DFT results

Calculations on a (100)-oriented AuAgS₂ surface (C2/m) with r²SCAN+rVV10 yield a valence band maximum below the vacuum level of 5.67 eV.
Calculations on Al₇CoGd₈O₂₄ (P1̄) with r2SCAN meta-GGA yield a net magnetic moment μ of 0.00 μB per atom.
With r²SCAN+rVV10, averaged at 300 K, we obtain for delafossite AlCuO₂ (R3̄m) an average hole effective mass of 2.34 m0. Measurements on it find a hole mass of 0.9 m_e (delafossite 3R, single crystal, in the basal plane, 300 K, ARPES).
Calculations on a (013)-oriented MnSI surface (Pmmn) with r²SCAN+rVV10 yield a γ_surf of 0.23 J m-2.
Calculations on BaSrBiSbO6 (R3) with HSE06 hybrid DFT yield a calculated electronic band gap of 3.11 eV.
With r²SCAN+U, we obtain for Fe21O23 (P1) a K0 of 161 GPa.
Calculations on a (112̄1)-oriented Al₃Cu₂Ba surface (P6/mmm) with r²SCAN+rVV10 yield a γ_surf of 1.12 J m-2.
With r2SCAN meta-GGA, we obtain for Sn₂Zn₂SbP₃ (C2) a ΔEf of -0.20 eV per atom.
With r²SCAN+rVV10, we obtain for the (012) surface of Cs2TeO4 (Pnma) a γ_surf of 0.35 J m-2.
Calculations on a (101̄4)-oriented α-GaLiO₂ surface with r²SCAN+rVV10 yield an electron affinity χ from a semilocal functional of 1.36 eV and a semilocal ionization energy of 6.50 eV.
With r2SCAN meta-GGA, we obtain for Hg3CdSe4 (Pmn21) a K0 of 50 GPa.
Calculations on K₂TeSe₃ (P2₁/c) with r²SCAN+rVV10 yield a ΔEf of -0.83 eV per atom.